DFT results

## MnMoGe2 (P21), +2% biaxial strain in the (001) plane
PBE results
density of states within about 0.2 eV of the Fermi level: 0.570 states/eV per atom
spin polarisation near the Fermi level: 1.68 %
largest spin moment on one atom: 2.755 μB
energy relative to the unstrained cell: 9.650 meV/atom
mean in-plane stress, positive in tension: 5.170 GPa

## Co2SiO5 (Cmc2_1, orthorhombic)
r2SCAN results
net magnetic moment: 0.0 μB/atom

## MoSeTe (P-3m1, trigonal), +3% (0001) biaxial strain, out-of-plane dimension fixed
LDA results
theoretical band gap: 0.3 eV

## Ti2Nb2CN3 (Pmmm, orthorhombic), under biaxial strain of -1% in the (100) plane
PET-OMAD-S (machine-learned potential) results
volume: 10 Å³/atom

## γ-silicon nitride
PBE+D3(BJ) results
theoretical smallest direct gap: 3.454 eV
experiment: band gap 4.8 eV (c (cubic))

## PbSi7C4 (P3m1, trigonal)
rev-vdW-DF2 results
density of states within about 0.4 eV of the Fermi level: 0.181 states/eV per atom

## NbCoAl2 (I-4m2, tetragonal)
r2SCAN results
formation energy: -0.2 eV/atom

## antifluorite rubidium selenide (Fm-3m, cubic)
SevenNet-0 (machine-learned potential) results
volume: 45 Å³/atom
experiment: volume 42.97 Å³/atom (diffraction)

## Al4TeSe2S (P3m1)
PBE+D3(BJ) results
lowest optical phonon at the zone centre (negative if imaginary): 21.78 cm⁻¹

## IrNiGe (P6_3/mmc, hexagonal)
r2SCAN results
formation energy: -0.1 eV/atom

## beta-NaFeO2-type magnesium silicon nitride, under biaxial strain of -1.2% in the (010) plane
PBEsol results
volume: 11 Å³/atom

## Ga4PAs2Sb (R3m), +2% biaxial strain in the (0001) plane
PET-OMAD-S (machine-learned potential) results
volume: 24 Å³/atom